Formula, Symmetry, Method, Remark, Magnetic moment [μB per atom], experiment
YGa, "Cmcm, #63", vdW-DF-cx, -, 0.00, -
berthierite (FeSb2S4), "Pnma, #62", DFT-r2SCAN, in its own antiferromagnetic order, 0.00, -
CsCl-type LuIr, -, rev-vdW-DF2, -, 0.00, -
Cr3B4, "Immm, #71", revTPSS, -, 0.00, -
VMoO5, "P4/n, #85", DFT-PBE, in its own antiferromagnetic order, 0.00, -
EuF3, "Pnma, #62", r2SCANh, -, 1.50, -
GdAl2, Fd-3m, RPBE, -, 2.47, saturation moment per atom = 2.32 μB (C15)
cubic KMnF3, -, vdW-DF3-opt2, in its own antiferromagnetic order, 0.00, -
B2 HoRh, -, DFT-PBE, 4f moments left out, 0.00, -
h-YMnO3, "P63cm, #185", DFT-r2SCAN, -, 0.27, "YMnO3 (hexagonal, P63cm): saturation moment per atom = 0.04 μB (in a saturating field, average per Mn over oxygen-deficient strained film on Al2O3 with coexisting ferromagnetic and antiferromagnetic regions, SQUID magnetometry)"
alpha-Co2SiO4, -, DFT-r2SCAN, -, 0.21, -
Zr3Al, "Pm-3m, #221", LAK, in its own antiferromagnetic order, 0.00, -
Heusler Co2FeGe, Fm-3m, optB88-vdW, -, 1.39, saturation moment per atom = 1.385 μB (full-Heusler)
Mn3B4, "Immm, #71", revPBE+D3, -, 0.29, -
Mn7SiO12, "I41/acd, #142", optB86b-vdW, -, 0.00, -
spinel MnCr2S4, "Fd-3m, #227", r2SCAN+D4, -, 0.86, "saturation moment per atom = 0.186 μB (spinel, low temperature, canted Mn sublattice)"
L12-ordered Mn3Ir, -, r2SCAN+rVV10, -, 0.92, -
pyrite-type RhSe2, -, MS2, -, 0.00, -
pyrochlore Cd2Re2O7, -, BEEF-vdW, in its own antiferromagnetic order, 0.00, -
CrF2, "P21/c, #14", vdW-DF3-opt2, in its own antiferromagnetic order, 0.00, -
MnI2, P-3m1, PBE+D3, D3 may have made this false; in its own antiferromagnetic order, 0.00, -
FeSiO3, Pbca, HSE06+D3, D3 may have made this false; in its own antiferromagnetic order, 0.00, -
CsTi3Bi5, P6/mmm, revPBE, -, 0.00, -
Sc5Sn3, P63/mcm, vdW-DF3-opt2, -, 0.00, -